Computed values

Calculations on Cd2MnS3 (P63mc) with HSE06 (remark: not the ground state) yield a volume of 25 Å³/atom.
Calculations on ordered ScTe0.5S0.5 (R3m) (+2% (11-20) biaxial strain) with LDA yield a volume of 20 Å³/atom.
Calculations on Cu4Zn2Sn2Se7S (P1) (at 3 GPa) with PBEsol yield a volume of 21 Å³/atom.
With r2SCAN, we obtain for In3Al4P4As3 (R3m) (at 3 GPa) a volume of 23 Å³/atom.
With HSE06, we obtain for MgGeBi2 (I-42d) a volume of 34 Å³/atom.
With HSE06, we obtain for ZrTiPd (P4/nmm) a volume of 18 Å³/atom.
With r2SCAN, we obtain for Nb6Mn4AgPd (I4/mmm) a volume of 15 Å³/atom.
Experiment gives Sc2Co (I4/mcm) a volume of 19.04 Å³/atom (diffraction). With HSE06, we obtain for Sc2Co (I4/mcm) a volume of 19 Å³/atom.
With LDA, we obtain for CdAs2 (I4122) a volume of 24 Å³/atom.
Calculations on Cu2CdSnSSe3 (Cm) (+1% axial strain in the [010] direction) with r²SCAN+rVV10 yield a volume of 23 Å³/atom.
Experiment gives CF5NS2 (P-1) at ambient pressure a volume of 15.72 Å³/atom (diffraction). With HSE06+D3(BJ), we obtain for CF5NS2 (P-1) (at 4 GPa) a volume of 12 Å³/atom.
Calculations on Bi3InSe6 (R3m) with PET-OMAD-S+D3(BJ) (machine-learned potential) yield a volume of 26 Å³/atom.